First-principles data

formula, space group, case, theory, calculated energy gap [eV], expt.
Sb2S2Se, No. 166, -, r2SCANh, 1.11, "Sb2S2Se (alloy, Pnma): band gap = 1.42 eV (film, optical transmission)"
YHOSe, No. 11, -, HSE06, 3.10, -
ZnCs2Cl2Br2, No. 139, -, LDA, 2.89, -
ordered YSi0.5Ge0.5, No. 38, -, HSEsol, 0.00, -
Li3N, Pm-3m, +3% uniaxial strain along [001], HSE06, 1.63, "unstrained Li3N (hexagonal alpha-Li3N, P6/mmm): band gap = 2.18 eV (single crystal, optical measurement)"
ordered Cd0.25Zn0.75S0.5Se0.5, No. 160, on the lattice of MgZn3S2Se2, evGW@r2SCAN, 2.30, -
ZnSiS3, R-3, -, HSE06, 3.00, -
ordered Hf0.5Zr0.5SiO4, No. 82, +1.2% biaxial strain in the (001) plane, HSE06, 6.00, -
ordered Zn0.5Hg0.5Se, No. 8, "+2% uniaxial strain along [001], other dimensions held", LAK, 0.61, -
B2NAs, No. 115, -1.6% uniaxial strain along [001], GFN1-xTB (tight binding), 1.97, -
SnWSe2Te2, P3m1, -, HSE06, 0.00, -
Li2GeSSe2, Cmc21, -, evGW0@r2SCAN, 3.75, -